{"formula": "CsAlGe3O8", "sg": "#164", "xc": "r2SCAN+rVV10", "modulus of rigidity (G) [GPa]": 32, "Young modulus [GPa]": 84}
{"formula": "PbNi3S2", "sg": "R-3m", "xc": "r2SCAN", "ρ [g/cm3]": 6.59, "cohesive energy [eV per atom]": 3.96, "density of states at the Fermi level [per eV per atom]": 0.43}
{"formula": "Cs2OsO4", "sg": "#189", "xc": "r2SCAN", "magnetic moment [μ_B/atom]": 0.0}
{"formula": "LiNiMn3F12", "sg": "#43", "xc": "r2SCAN+U", "formation energy per atom [eV per atom]": -2.7}
{"formula": "Pb2BrCl3", "sg": "Pmc21", "xc": "a fit to the RPA's screening (on r2SCAN's bands)", "screening parameter [Å⁻¹]": 1.19}
{"formula": "Cs2NaLuCl6", "sg": "#166", "xc": "r2SCAN+rVV10", "formation energy per atom [eV per atom]": -2.5, "measured": "Cs2NaLuCl6 (ideal cryolite (elpasolite), cubic, Fm-3m): formation enthalpy -2390 kJ/mol (single crystal, 298 K, solution calorimetry with thermochemical cycle)"}
{"formula": "Na3B3OBr", "sg": "#139", "xc": "r2SCAN+rVV10", "magnetic moment [μ_B/atom]": 0.0}
{"formula": "KAg2F4", "sg": "#139", "xc": "r2SCAN", "formation energy per atom [eV per atom]": -1.7}